We ran PET-MAD-S 1.6 (machine-learned potential) on Al-site Cd in rhombohedral BaCuZnAl (No. 160) (1 in 8) and found that its substitution energy is 0.4 eV.
When the (110) surface of Pd2AgSn (Fm-3m) (9.0 Å film) is calculated with r²SCAN, the surface energy is 1.0 J/m2.
When orthorhombic TiNb2Mo3 (No. 38) is calculated with PET-MAD-S 1.6 (machine-learned potential), the bulk modulus is 153 GPa.
We ran PBEsol on monoclinic TaV5 (No. 10) and found that its density of states within about 0.4 eV of the Fermi level is 1.567 states/eV per atom.
When monoclinic zirconium germanate (No. 14) is calculated with SevenNet-l3i5 (machine-learned potential), the volume is 11 Å³/atom. Experimentally, ZrGeO4 (I41/a) has a volume of 10.41 Å³/atom (diffraction).
We ran optB88-vdW on tetragonal Al4PAs2Sb (No. 82) and found that its hole mass (harmonic mean over directions) is 0.247 m_e.
We ran r²SCAN on a neutral vacant Al site in hexagonal V4AuAlC2 (No. 187) (32-atom cell) and found that its mean outward shift of the defect site's first shell of neighbours is -0.011 Å and its largest shift of a host atom is 0.070 Å.
We ran HSE03 on the (110) surface of Mn2CoSb (F-43m) (6.3 Å film) and found that its theoretical band gap is 0.0 eV.
When the (001) surface plane of orthorhombic Mg3WN3 (No. 63) (11.1 Å film) is calculated with vdW-DF3-opt2, the density of states within about 0.2 eV of the Fermi level is 0.196 states/eV per atom.
We ran PBEsol on B-site Ga in tetragonal magnesium boron nitride (No. 123) (1 in 8) and found that its substitution energy is 3.0 eV.
When Fe substituting for Ru in NbRu2Cu (P4/mmm) (1 in 16) is calculated with PBEsol, the density of states within about 0.4 eV of the Fermi level is 0.870 states/eV per atom, the spin polarisation near the Fermi level is -3.49 %, the net spin moment of the cell is 3.122 μB and the largest spin moment on one atom is 2.119 μB.
We ran HSE06 on Pt-site Cu (4-fold site) in tetragonal Y2Pt3AuAl4 (No. 115) (1 in 12) and found that its substitution energy is 1.6 eV.